Calculated properties

Within PBE, B3N2Sb in I-4m2 is found to have a calculated band gap of 0.00 eV.
zinc-blende BP (+1.6% uniaxial deformation along [001]) was studied in PBE+D3(BJ), where its volume equals 11.5 Å³/atom. In the lab, unstrained BP (F-43m) shows a volume of 11.77 Å³/atom (diffraction).
CsCl-type RbI in Pm-3m was studied in r²SCAN+D3(BJ), where its volume equals 42.1 Å³/atom. Experimentally, RbI (Fm-3m) has a volume of 49.47 Å³/atom (diffraction).
Within PBEsol, hexagonal PdTe (under 2 GPa pressure) (remark: doubtful) is found to have an electron-phonon coupling constant λ of 0.630. In experiments on PdTe (P63/mmc) at ambient pressure, the electron–phonon coupling constant is 0.7 (polycrystal, by McMillan's formula, McMillan formula from Tc and a Debye temperature of 200 K).
Within optB88-vdW, PbTiO3 in P4mm (+1% biaxial strain in the (001) plane) is found to have an energy relative to the unstrained cell of 1.169 meV/atom and a mean in-plane stress, positive in tension of 1.404 GPa.
Within HSE06@PBE, rhombohedral AlBAs2 in R3m, #160 is found to have a calculated band gap of 1.09 eV.
Within PBEsol, Ca3BN3 in P4/mmm (-2.4% biaxial strain in the (001) plane) is found to have a shear modulus (Hill average) of 32.73 GPa, a Young's modulus (Hill average) of 88.61 GPa, an elastic constant C11 of 206.5 GPa, an elastic constant C12 of 61.58 GPa and an elastic constant C13 of 57.98 GPa.
Within PET-OMAD-S (machine-learned potential), cubic lutetium titanium nitride (Lu3TiN4) in Pm-3m, #221 is found to have a shear modulus (Hill average) of 165.0 GPa, a Young's modulus (Hill average) of 384.6 GPa, a highest zone-centre vibration of the computed cell of 521.3 cm⁻¹, an energy of mixing from LuN and TiN in the Fm-3m structure of 83.94 meV/atom, a Poisson's ratio (Hill average) of 0.166 and a longitudinal speed of sound in a polycrystal of 6.100 km/s.
AlB2-type YB2 was studied in PBE, where its resistivity times mean free path, ρλ (in the basal plane) equals 10.49 10⁻¹⁶ Ω m² and its resistivity times mean free path, ρλ (along c) equals 14.41 10⁻¹⁶ Ω m².
rhombohedral Sb in R-3m, #166 (-0.75% biaxial strain parallel to (10-10)) was studied in PBEsol (remark: doubtful), where its Drude plasma energy (mean over directions) equals 2.578 eV and its resistivity times mean free path, ρλ (mean over directions) equals 76.31 10⁻¹⁶ Ω m².
Within PBEsol, hexagonal lanthanum aluminum silicide (LaAlSi) in P-6m2, #187 is found to have a calculated band gap of 0.00 eV.
LiTaF6 in R-3 was studied in PBEsol, where its elastic constant C33 equals 41.76 GPa, its elastic constant C44 equals 3.04 GPa and its Poisson's ratio (Hill average) equals -0.055.